Ga4Al4N7Sb (Pm)
functional: PET-MAD-S 1.6 (machine-learned potential)
lowest optical phonon at the zone centre (negative if imaginary): 20.54 cm⁻¹

MnSiN2 (Pna2_1), -1% (010) biaxial strain
functional: LAK
largest spin moment on one atom: 4.285 μB

IrGe (Pnma)
functional: WC
density of states within about 0.2 eV of the Fermi level: 0.542 states/eV per atom

AgAlS2 (P3m1), +2% uniaxial strain along [1-100]
functional: GW (G0W0@PBE)
theoretical band gap: 2.77 eV
observed: unstrained AgAlS2 (chalcopyrite, I-42d): band gap = 3.13 eV

rhombohedral Al4C3 (R-3m), -1.5% biaxial strain in the (0001) plane
functional: WC
volume: 11.3 Å³/atom
observed: unstrained Al4C3 (R-3m): volume = 11.42 Å³/atom (diffraction)

FeCoNi (P3m1)
functional: GGA-PBEsol
formation energy: 0.04 eV/atom

Ti12BCSi4 (P-62m), -0.8% (0001) biaxial strain
functional: GGA-PBE
density of states within about 0.4 eV of the Fermi level: 0.616 states/eV per atom
energy relative to the unstrained cell: 1.982 meV/atom
mean in-plane stress, positive in tension: -2.610 GPa

PbFCl-type LaSF
functional: GGA-PBEsol
remark: doubtful
mean electronic relative permittivity: 5.822